Within GGA-PBE, TaAl (P-6m2, No. 187) (remark: without LO-TO splitting) is found to have a top zone-centre optical mode of 326 cm-1. HgCd2S2Se (P3m1) was studied in HSE06 hybrid DFT, where its computed band-gap energy equals 1.17 eV. Within MACE-MPA-0 (machine-learned potential), Cu5CdO6 (Cm, No. 8) (remark: without LO-TO splitting) is found to have a top zone-centre optical mode of 545 cm-1. Li13Sn5 (P-3m1, No. 164) was studied in DFT-LDA, where its computed band-gap energy equals 0.00 eV. Rh3PtNi2Al6 (P4mm, No. 99) (ε_biax = -2.25% in the (001) plane) was studied in r2SCAN meta-GGA, where its a equals 2.887 Å, its c equals 18.47 Å, its mass density equals 8.451 g/cm^3, its mean distance to the closest neighbouring atom equals 2.535 Å, its smallest first-neighbour distance of platinum equals 2.670 Å and its maximum first-shell bond length around platinum equals 3.275 Å. HgZnS2 (P63mc, No. 186) was studied in Stillinger-Weber (force field), where its compression modulus equals 87 GPa. Ga2CO (R-3m) was studied in DFT-LDA (remark: doubtful: it includes the strain energy of another functional's geometry), where its formation enthalpy equals -0.33 eV atom⁻¹. cinnabar-type CdTe (P3221, No. 154) was studied in MACE-MPA-0+D3(BJ) (machine-learned potential), where its volume per atom equals 30.7 Å^3/atom. As measured, CdTe (F-43m) has a volume of 34.01 Å³/atom (diffraction). GaSc3N4 (P-6m2, No. 187) was studied in HSEsol, where its computed smallest valence-to-conduction band gap at the same k-point equals 2.248 eV. Within GGA-PBEsol, Al2PAs (R3m, No. 160) is found to have a harmonic mean of the directional hole effective masses of 0.277 mₑ. GdB6 (Pm-3m, No. 221) was studied in r2SCAN meta-GGA, where its Fermi-level density of states equals 0.145 states/eV per atom, its spin polarization near the Fermi level equals -22.59 %, its G_Hill equals 104.8 GPa, its Hill Young's modulus EH equals 263.0 GPa, its C11 equals 488.4 GPa and its C12 equals 23.98 GPa. Measurements on it find a Young's modulus of 209 GPa (polycrystal, 96.7% dense), a C11 of 467 GPa (single crystal, 200 K, ultrasonic) and a C12 of 51 GPa (single crystal, 200 K, ultrasonic). Within RPBE, Mn2PdZn (P4/mmm, No. 123) (remark: not the ground state) is found to have a DOS near EF (about ±0.2 eV) of 0.579 states/eV per atom, an average electron speed at the Fermi level of 4.900 10⁵ m/s, a spin polarization near the Fermi level of -37.09 % and a highest spin moment of any atom of 3.701 μ_B.